r2SCAN+D3(BJ)-ATM+SOC predicts that BiPd<sub>2</sub>Te in P-6m2, hexagonal has a formation energy of -0.34 eV/atom.

MACE-MPA-0 (machine-learned potential) gives Cl<sub>6</sub>Cs<sub>2</sub>Th in Fm-3m, cubic a formation energy of -2.30 eV/atom. Experimentally, Cl6Cs2Th (P-3m1) has a formation enthalpy of -2128 kJ/mol (298 K, solution calorimetry in hydrochloric acid).

OFR2 predicts that BrSbSe in P3m1, trigonal (remark: doubtful: it includes the strain energy of another functional's geometry) has a formation energy of -0.52 eV/atom.

DFT-PBEsol gives Cr<sub>7</sub>S<sub>8</sub> in C2/m, monoclinic (remark: not the ground state) a formation energy of -0.61 eV/atom.

vdW-DF2 predicts that Be2Sn2P3As in C2 has a formation energy of -0.24 eV/atom.

PET-MAD-S 1.6 (machine-learned potential) gives AlCdGaSe<sub>3</sub>Te in P1, triclinic a formation energy of -0.78 eV/atom.

DFT-HSE06 gives CdPb4S3Se2 in I4/mmm a formation energy of -0.57 eV/atom.

DFT (LDA) gives C<sub>9</sub>H<sub>7</sub>As<sub>3</sub> in P-1, triclinic (remark: doubtful: it includes the strain energy of another functional's geometry) a formation energy of 0.41 eV/atom.